According to DFT-LDA, MoNiSn (#194) has an electronic density of states near the Fermi level (within about 0.2 eV) of 1.251 states/eV per atom.
According to DFT (PBEsol), La₃YSc₄Sb₄ (#107) has an average volume per atom of 27 Å3/atom.
According to r2SCAN meta-GGA, TeO2 (Fdd2) (+1% uniaxial strain along [010]) has an elastic strain energy of 0.523 meV atom⁻¹ and an axial stress under uniaxial loading (tensile positive) of 1.153 GPa.
At the EAM (force field) level, Ta₂W₂Mo (#107) shows a lowest optical phonon frequency at Γ (imaginary shown as negative) of 94.01 cm⁻¹.
According to MVS, BaSr₂CaO₄ (#65) (biaxial ε_∥ = -0.8%, (001) plane) has a calculated energy gap of 3.3 eV.
At the vdW-DF2 level, ScCu₄Ga (#65) (remark: doubtful: it includes the strain energy of another functional's geometry) shows an enthalpy of formation of -0.1 eV atom⁻¹.
At the HISS level, ZnGa₂SiP₄ (#121) shows a Γ-point frequency of the computational cell's topmost phonon branch of 501.3 cm⁻¹.
At the r2SCAN meta-GGA level, Ca3Zn2P4 (C2/m) shows an average Ca-site bond length (12 nearest neighbors) of 3.165 Å.
At the r2SCAN meta-GGA level, Sc₂InAlN₄ (#10) (+2.4% uniaxial strain parallel to [100]) shows a maximum first-shell In–neighbour separation r_max of 2.305 Å and an average transverse strain of -0.535 %.
According to TM, RbYIn₂I₆ (#146) has a calculated energy gap of 2.2 eV.
According to DFT (PBEsol), FeNi₂Te₄ (#12) (at 7.5 GPa) (remark: doubtful: the average over energy may be far from the value at the Fermi level itself, and can even change the other way) has an electronic density of states near the Fermi level (within about 0.2 eV) of 0.763 states/eV per atom.
At the rVV10 level, BiSeCl (#186) shows a lowest optical phonon frequency at Γ (imaginary shown as negative) of 22.14 cm⁻¹.
According to HSE06 hybrid DFT, W₅Ag (#65) has a calculated energy gap of 0.0 eV.
At the SCAN+rVV10 level, Hg₂STe (#115) (biaxial ε_∥ = +3%, (001) plane) shows an average volume per atom of 30 Å3/atom.
According to DFT-LDA, 2H-CuAlO2 (P63/mmc) (+1.6% biaxial strain in the (10-10) plane) has an average volume per atom of 10 Å3/atom. Measurements on unstrained CuAlO2 (P63/mmc) find a volume of 9.99 Å³/atom (diffraction).
At the DFT (PBEsol) level, CsKGaCl₅ (#44) (remark: doubtful: the cell and its end members may not have kept one structure) shows a Cs₂GaCl₅–K₂GaCl₅ mixing energy (I4mm endmembers as reference) of 6.599 meV atom⁻¹.
According to HSE06 hybrid DFT, KSrI₃ (#63) has a calculated energy gap of 4.8 eV.
At the DFT (PBEsol) level, Ga₂Al₄P₃As₃ (#25) shows an average volume per atom of 22 Å3/atom.
According to DFT (PBEsol), Ru₅Ag₃ (#38) (at the lattice parameters of Ru₅Rh₃) has an electronic density of states near the Fermi level (within about 0.2 eV) of 1.122 states/eV per atom.
At the DFT (PBEsol) level, SrMg2P2 (I4/mmm) shows a compression modulus of 49 GPa.
At the HISS level, Rh₂Cu₃ (#139) (remark: doubtful) shows an average volume per atom of 13 Å3/atom.
According to DFT (PBEsol), BaSi₂ (#194) (at the lattice parameters of SrSi₂) has an electronic density of states near the Fermi level (within about 0.4 eV) of 0.401 states/eV per atom, a polarization-averaged intraband plasma energy of 4.411 eV, an in-plane Drude plasma frequency of 4.777 eV, an ω_p ∥ c of 3.570 eV, a direction-averaged ρλ of 17.15 10⁻¹⁶ Ω m² and a ρ_0λ within the basal plane of 15.16 10⁻¹⁶ Ω m².
According to DFT (PBEsol), Rh₃CuTi₄ (#123) has an electronic density of states near the Fermi level (within about 0.2 eV) of 1.067 states/eV per atom.
According to DFT (PBEsol), Li₃WO₃F₃ (#146) has a single-crystal elastic constant C13 of 32.21 GPa, a single-crystal elastic constant C33 of 125.7 GPa, a single-crystal elastic constant C44 of 27.60 GPa, a Poisson's ratio (Voigt–Reuss–Hill average) of 0.270, a longitudinal acoustic velocity (polycrystalline average) of 4.693 km s⁻¹ and a transverse acoustic velocity v_T in polycrystalline form of 2.635 km s⁻¹.